Computed values

## ordered RuTe₁.₇₅Se₀.₂₅ (space group #146), wavelength: 670, thickness: 2500, diameter: 30, bias: 5, gap: HSE06, bands: semilocal
AMSET (on r²SCAN's bands) results
electron mobility (μe) in the PD: 446.3 cm²/(V s)
hole mobility in the photodiode: 36.1 cm²/(V s)

## ordered K₀.₅Na₀.₅ZnAs (space group #164)
r²SCAN+rVV10 results
net spin moment: 0.00 μB per atom

## arsenic oxychloride (space group #19)
r²SCAN+D4 results
calculated band-gap energy: 3.09 eV

## Sc₃Os₃BeGe₂ (space group #189)
r²SCAN results
net spin moment: 0.00 μB per atom

## ZnHf₂S₄ (space group #227)
r²SCAN results
width of the transparency window above the lowest plasmon: 1.02 eV
hyperbolic bandwidth: 0.00 eV
metric chroma (C*): 27
lightness L*: 35
red–green coordinate a*: -1
b* value: -27

## Ni2In-type cesium platinide (space group #194)
G0W0 from r²SCAN (with r²SCAN's spin-orbit coupling added) results
calculated G0W0+SOC direct band gap: 1.57 eV
calculated Eg,dir − Eg (G0W0+SOC): 0.34 eV

## KHg₂AlTe₄ (space group #152), temperature: 200
r²SCAN results
c-axis lattice thermal conductivity at 200 K from the Boltzmann transport equation with r2SCAN: 0.21 W/m-K

## RbAgCdTe₂ (0 1 0) (space group #66)
r²SCAN+rVV10 results
IP: 2.79 eV

## tantalum borate (2 1 1) (space group #88)
r²SCAN results
surface energy per unit area: 0.72 J m-2

## MnNbTe (space group #216)
r²SCAN+rVV10 results
crystallographic density Dx: 8.75 g/cm3
formation energy with respect to competing phases: 259 meV per atom
cohesive energy Ec: 4.37 eV per atom

## Mg₄ThS₆ (space group #63)
r²SCAN results
volume: 19.4 Å³ per atom

## YTiO₃ (space group #1)
r²SCAN+U results
ΔEf: -3.50 eV per atom

## Ga2SbAs (space group Pmn21), start: r²SCAN, carriers: holes
G0W0 from r²SCAN, with spin-orbit coupling where it matters, averaged at 300 K, over all directions results
avg. mh* at the G0W0 level: 0.18 mₑ

## Y₄Sn₂Se₅ (space group #71), wavelength: 555, thickness: 200
r²SCAN results
minimum ħω_p over polarizations: 0.12 eV
ratio of the two largest principal plasma energies (smaller/larger): 0.84
reflectivity R(λ = 555 nm): 27 %
−ε1/ε2 at 555 nm: 0.00
lightness L*: 60
red–green coordinate a*: 3

## KNaCu6S4 (space group R-3m), (0001) surface
r²SCAN+rVV10 results
surface energy per unit area: 0.37 J m-2

## SnSbSe₃ (space group #11)
r²SCAN+rVV10 results
bulk modulus: 32 GPa

## Ru₂TaIn (space group #225), temperature: 300
r²SCAN+rVV10 results
τ_4ph⁻¹/τ_tot⁻¹ for heat-carrying modes (r2SCAN-BTE, T = 300 K): 5.5 %
phonon mean free path at which the normalized cumulative κL reaches 0.5 (BTE with r2SCAN, T = 300 K): 47.0 nm
ΔκL/κL from natural to isotopically pure composition (r2SCAN+vdW, 300 K): 8.0 %

## Nb₁₅Si₄N₂₁ (space group #187), gap: HSE06, wavelength: 248, period: 100, width: 30, height: 150
r²SCAN, with independent particles results
film refractive index at 248 nm: 2.68
film extinction coefficient at 248 nm: 1.75

## Li₂YScC₂ (space group #160)
HSEsol results
ΔEf: -0.26 eV per atom

## Y₄MnGa₁₂ (space group #229)
r²SCAN results
volume: 18.5 Å³ per atom

## MgHfAgB3 (space group R-3m)
r²SCAN results
minimum over directions of the r2SCAN phonon-limited resistivity ρ at 300 K: 8.31 μΩ-cm

## Mg₂Ti₃O₈ (space group #1)
PBE0 results
calculated minimum vertical gap between the valence and conduction bands: 5.51 eV
crystallographic density Dx: 3.95 g/cm3
formation energy with respect to competing phases: 37 meV per atom

## La₂Y₅Ac₄ScO₁₈ (space group #14)
r²SCAN results
clamped-ion dielectric permittivity ε(∞): 4.23
frequency of the lowest Γ-point optical mode: 47 1/cm
top of the phonon spectrum at Γ with the LO–TO correction applied: 622 1/cm
mean wavenumber of the polar vibrational modes: 86 1/cm

## Au₄Zn₃Al (space group #166), start: r²SCAN
G0W0 from r²SCAN results
G0W0 electron lifetime at 2 eV: 19.3 fs
G0W0 electron inelastic mean free path at 2 eV: 24.2 nm
inelastic lifetime τ of 2 eV holes in the G0W0 approximation: 22.1 fs
G0W0 hole inelastic mean free path at 2 eV: 25.5 nm
G0W0 electron inelastic mean free path at 5 eV: 4.4 nm

## HoRhGe2 (space group Immm)
r²SCAN results
volume: 18.6 Å³ per atom

## alpha-tin monoselenide (space group #62)
r²SCAN+rVV10 results
ΔEf: -0.48 eV per atom
measured: formation enthalpy -83.27 kJ/mol (298 K, Knudsen effusion mass spectrometry)

## Ba₅Au(PO₄)₃ (space group #176), temperature: 300, mass of: Au, mass: 20.0
Boltzmann equation in the hybrid HSE06, with Au's mass set to 20 results
relative coherence contribution to the lattice thermal conductivity at 300 K (BTE, HSE06, mass of one element modified): 41.66 %
Γ_4ph/Γ_total of heat-carrying modes (300 K, BTE, HSE06, modified mass for one element): 17.2 %
Λ50% of κL accumulation (300 K, BTE, HSE06, one element's mass changed): 16.1 nm
a-axis lattice thermal conductivity at 300 K (BTE, HSE06, atomic mass of one element modified): 0.75 W/m-K
κph,b (300 K, HSE06 BTE, modified mass for one atomic species): 0.75 W/m-K
c-axis κL at 300 K (HSE06, phonon BTE, one element's mass modified): 0.88 W/m-K

## LiGa₂AsSe₂ (space group #119), temperature: 300
Boltzmann equation in the hybrid HSE06 results
average lattice thermal conductivity at 300 K from the Boltzmann transport equation (HSE06): 17.66 W/m-K
lattice thermal conductivity along the least conductive direction at 300 K (BTE, HSE06): 7.71 W/m-K
highest-to-lowest directional ratio of lattice thermal conductivity κl at 300 K obtained by solving the BTE with HSE06: 2.93
mode-averaged relative phonon linewidth ⟨Γ/ω⟩ (HSE06 + BTE, 300 K): 0.83 %
relative weight of the Wigner coherence term in κ_lat at 300 K (BTE with the HSE06 hybrid functional): 0.36 %

## CaV₄O₁₀ (space group #25)
r²SCAN+DMFT at 600 K with no U on the anions results
optical absorption edge of the insulator at α = 5 μm⁻¹ from dynamical mean-field theory: 3.1 eV
DMFT-calculated solar absorptivity at a film thickness of 200 nm: 28 %
α_DMFT(λ = 633 nm): 1.9 per μm
reflectivity at 633 nm (DMFT): 15 %

## Li₅Pd₄Pt (space group #166), spin-orbit: if heavy
Ziman's formula (on r²SCAN's electron-phonon coupling, with PBEsol's spin-orbit correction) results
(1/ρ)(dρ/dT) of the phonon-limited resistivity at 300 K in r2SCAN with any SOC correction: 0.367 % per K

## potassium ditelluride (space group #55)
r²SCAN+rVV10 results
crystallographic density Dx: 3.96 g/cm3
formation energy with respect to competing phases: 21 meV per atom
cohesive energy Ec: 2.71 eV per atom

## Li₆BiTe₂ (112̄0) (space group #164)
r²SCAN+D4 results
work function φ: 3.76 eV